Crystal	Space group	System	Functional	Volume [Å³/atom]	experiment
SrGa2Se4	Cccm	+2.4% biaxial strain in the (010) plane	DFT (PBEsol)	27.0	-
SrCa3O4	R-3m	-	SevenNet-l3i5+D3(BJ) (machine-learned potential)	14.6	-
Sn4SSeTe6	Pm	-	rev-vdW-DF2	29.5	-
Hg2SeS	P-4m2	(100)-plane biaxial strain: -3.6%	DFT-LDA	25.6	-
Ni3Sn2Bi2	C2/m	(001)-plane biaxial strain: +3%	DFT (PBEsol)	19.5	-
HfNb2VC4	R3m	(0001)-plane biaxial strain: -0.5%	DFT (PBE)	10.9	-
PbSnO2S	P4/mmm	-	DFT (PBEsol)	16.9	-
Li2SrSnS4	I-42m	-1.2% uniaxial strain along [100]	DFT (PBE)	22.7	unstrained Li2SrSnS4 (I-42m): volume = 21.94 Å³/atom (296 K, diffraction)
GeSi3	P-4m2	(100)-plane biaxial strain: -3%	DFT (PBEsol)	19.9	-
Cd2SeTe	P3m1	-	DFT (PBEsol)	31.2	-
Al2Rh	P4/mmm	-	DFT (r2SCAN)	16.7	-
AgScS2	R3m	-	DFT (PBE)	21.1	-
MoPdSi	F-43m	-	PET-OMat-S (machine-learned potential)	17.2	-
SnGeSe2	R-3m	-	DFT (PBEsol)	23.7	-
HfGeSi4N8	Pm	+0.75% uniaxial deformation along [010]	GFN1-xTB (tight binding)	12.2	-
AGS	Ama2	-	PET-OMat-S (machine-learned potential)	22.4	AgGaS2 (I-42d): volume = 21.30 Å³/atom (diffraction)
galena (PbS)	Fm-3m	-	DFT (PBEsol)	25.6	volume = 25.86 Å³/atom (120 K, diffraction)
zinc-blende cadmium(II) telluride	-	(001)-plane biaxial strain: -1.2%	PET-OMAD-S (machine-learned potential)	34.0	unstrained CdTe (F-43m): volume = 34.01 Å³/atom (diffraction)
BaHfInSn2	Cmmm	-	DFT (PBE)	30.5	-
PbSiGe2	R3m	-	DFT (PBE)	27.9	-
AgGaSeTe	Cm	-	PET-MAD-S 1.6 (machine-learned potential)	23.3	-
Ti4MoCN4	Imm2	+0.75% uniaxial deformation along [010]	DFT (PBE)	9.8	-
IrCo3GeSi3	R3	+1% uniaxial strain along [11-20]	DFT (PBEsol)	11.7	-
ScGaO3	R3c	-	PET-MAD-S 1.6 (machine-learned potential)	10.6	-